{"formula": "Y6GaSn2", "sg": "P-62m", "xc": "r²SCAN", "volume [Å³ per atom]": 28}
{"formula": "ZnCaSr3Ba", "sg": "I4/mmm", "xc": "PBEsol", "volume [Å³ per atom]": 43}
{"formula": "Sc2ZrAl6", "sg": "P6/mmm", "xc": "r2SCAN+rVV10", "volume [Å³ per atom]": 18}
{"formula": "Zn2HgMgSe4", "sg": "Cm", "xc": "SevenNet-l3i5 (machine-learned potential)", "volume [Å³ per atom]": 26}
{"formula": "Cu2C2N2TeS", "sg": "Pm", "xc": "MACE-MPA-0 (machine-learned potential)", "volume [Å³ per atom]": 21}
{"formula": "Pb2MgSSe2", "sg": "P3m1", "xc": "r²SCAN", "volume [Å³ per atom]": 25}
{"formula": "AgYOSe", "sg": "R-3m", "xc": "r²SCAN", "volume [Å³ per atom]": 19}
{"formula": "Ga2PdLaGe", "sg": "C2", "xc": "SevenNet-0 (machine-learned potential)", "volume [Å³ per atom]": 20}
{"formula": "CsIBr", "sg": "Cm", "xc": "r2SCAN+D3(BJ)-ATM+SOC", "volume [Å³ per atom]": 52}
{"formula": "SeS3", "sg": "P1", "xc": "rev-vdW-DF2", "volume [Å³ per atom]": 25}
{"formula": "SnGe3S4Se2Te2", "sg": "Cm", "xc": "r2SCAN+D3(BJ)", "volume [Å³ per atom]": 25}
{"formula": "alpha-copper(I) gallium oxide", "observed": "volume 11.32 Å³/atom (diffraction)", "xc": "r2SCAN+D4", "volume [Å³ per atom]": 11}